DFT results

## orthorhombic Mn-Sn compound MnSn4 [Fmmm, no. 69]
r2SCAN meta-GGA results
volume per atom: 25 Å³ per atom

## trigonal Mg2ZnO3 (magnesium zinc oxide) [P-3m1, no. 164], constrained to the Mg2CdO3 lattice
DFT-LDA results
calculated energy gap: 2.6 eV

## PtAl6Ge2 [P-62m]
OFR2 results
volume per atom: 17 Å³ per atom

## orthorhombic Lu-Pt-Al compound Lu2Pt2Al [Immm, no. 71]
HISS results
calculated energy gap: 0.0 eV

## CsRbLi4As2 [Pmm2]
rSCAN results
remark: doubtful
hole effective mass mh* harmonically averaged over directions: 0.448 m₀

## Ga2Al3P3As2 [Imm2]
DFT (PBEsol) results
polycrystalline P-wave velocity: 6.224 km/s
polycrystalline shear wave velocity: 3.539 km/s
Debye temperature (elastic): 422.9 K

## orthorhombic Ca-Au-Li compound CaAuLi [Imm2, no. 44]
BEEF-vdW results
calculated energy gap: 0.0 eV
observed: CaAuLi (Pnma): band gap 0 eV (metallic, no gap)

## hexagonal La-Sc compound LaSc3 [P-6m2, no. 187]
HSE06 hybrid DFT results
Debye temperature (elastic): 257.5 K

## TiZrInGa [P4mm]
DFT (PBEsol) results
lowest optical phonon frequency at Γ (imaginary shown as negative): 100.0 cm^-1
basal-plane ρe-ph at 300 K: 15.66 uOhm cm
c-axis resistivity due to electron-phonon scattering at 300 K: 57.53 uOhm cm
electron-phonon coupling constant λ: 0.292
electronic mean free path at T = 300 K: 6.758 nm

## tetragonal LiO (lithium peroxide) [P42/mnm, no. 136], +0.8% uniaxial deformation along [100]
DD-RSH-CAM results
calculated smallest direct gap: 9.396 eV
observed: unstrained LiO (P63/mmc): optical gap 3.0 eV (powder, 295 K, UV/Vis diffuse reflectance)

## monoclinic Co2 Ni1 P6 Si3 [C2, no. 5], under an applied pressure of 8 GPa
HSE06 hybrid DFT results
remark: doubtful: the cells may differ in a second way, such as a distortion that only some of them made, so their differences needn't come from the stated change; without LO-TO splitting
top zone-centre optical mode: 609 cm^-1

## rhombohedral B2 Ba1 Ga2 O7 [R32, no. 155]
MS-PBEl results
calculated smallest direct gap: 4.520 eV

## Hf2ZrSnSe8 [P3m1]
r2SCAN+SOC results
remark: doubtful: it includes the strain energy of another functional's geometry
formation energy from the elements: -1.3 eV per atom

## LiTiIrSn [F-43m]
mBEEF results
hole effective mass mh* harmonically averaged over directions: 0.761 m₀

## Al3AsSb2 [Imm2], at 6 GPa
WC results
calculated smallest direct gap: 0.889 eV

## trigonal Sc-Mn-Ni-Sn compound Sc2MnNi2Sn [P-3m1, no. 164]
DFT-LDA results
remark: doubtful: it includes the strain energy of another functional's geometry
formation energy from the elements: -0.3 eV per atom